At the GGA-PBEsol level, trigonal Sn₅Ge₃Si₄ (space group #156) shows a lattice constant a of 4.181 Å, a lattice constant c of 20.94 Å, a density of 4.838 g/cm³ and a mean distance to the nearest neighbour of 2.515 Å.
According to PET-OMAD-S+D3(BJ) (machine-learned potential), orthorhombic SrHgPBr (space group #25) (under uniaxial strain of -2% in the [001] direction) has a volume of 26.3 Å³/atom.
According to GGA-PBEsol, orthorhombic Pb₃ZrTi₂O₉ (space group #25) (-1% isotropic strain within the (001) plane) has an energy relative to the unstrained cell of 1.278 meV/atom and a mean in-plane stress, positive in tension of -1.418 GPa.
At the PBE+D3(BJ) level, Al2PAs (space group R3m) (+1.5% uniaxial strain along [0001]) shows a theoretical smallest direct gap of 2.039 eV.
At the LDA level, monoclinic PbSi₃C (space group #12) (pressure: 8 GPa) shows a volume of 15.8 Å³/atom.
At the rev-vdW-DF2 level, hexagonal SnZnS₂ (space group #187) shows a theoretical band gap of 0.47 eV.
According to LDA, tetragonal Na₂MgZnAs₂ (space group #115) (+2% isotropic strain within the (001) plane) (remark: without LO-TO splitting) has a top optical phonon of 312 cm-1.
At the vdW-DF level, Li2RhAl (space group F-43m) (+3.6% uniaxial strain along [110], other dimensions held) (remark: doubtful) shows an energy relative to the unstrained cell of 7.438 meV/atom.
At the LDA level, orthorhombic P (space group #64) shows a density of states within about 0.2 eV of the Fermi level of 0.058 states/eV per atom.
According to revPBE, tetragonal CoZnTe₂ (space group #115) has a net moment of 0.00 μB/atom.
According to WC, rock-salt SrS (under uniaxial strain of +2% in the [001] direction) has a lowest optical phonon at the zone centre (negative if imaginary) of 165.5 cm⁻¹.
According to r²SCAN, monoclinic Pb₂CGe (space group #8) (-3% isotropic strain within the (100) plane) (remark: doubtful) has a density of states within about 0.4 eV of the Fermi level of 0.295 states/eV per atom.
At the r²SCAN level, defect chalcopyrite ZnGa₂Se₄ (space group #82) (-1% isotropic strain within the (001) plane) shows a hole mass (harmonic mean over directions) of 0.332 m_e, an energy relative to the unstrained cell of 1.175 meV/atom and a mean in-plane stress, positive in tension of -0.674 GPa.
At the GGA-PBEsol level, cubic Fe₅Co₃ (space group #229) (biaxially strained by +1.6% in the (001) plane, cell otherwise fixed) shows a net moment of 2.30 μB/atom.
At the r2SCAN+D3(BJ) level, AsCl3 (space group P212121) (-3% uniaxial strain along [001]) shows a lattice constant a of 4.211 Å, a lattice constant b of 9.438 Å, a lattice constant c of 10.98 Å, a density of 2.759 g/cm³, a mean distance to the nearest neighbour of 2.189 Å and a shortest distance from Cl to its first shell of neighbours of 2.185 Å. Experimentally, AsCl3 (P212121) has a = 4.296 Å (221 K, X-ray diffraction, on the paper's own axes).
According to GGA-PBE, hexagonal CrMoN₂ (space group #187) (remark: not the ground state) has a density of states within about 0.2 eV of the Fermi level of 0.608 states/eV per atom, a mean Fermi velocity of 2.627 10⁵ m/s, a spin polarisation near the Fermi level of 46.30 % and a largest spin moment on one atom of 1.256 μB.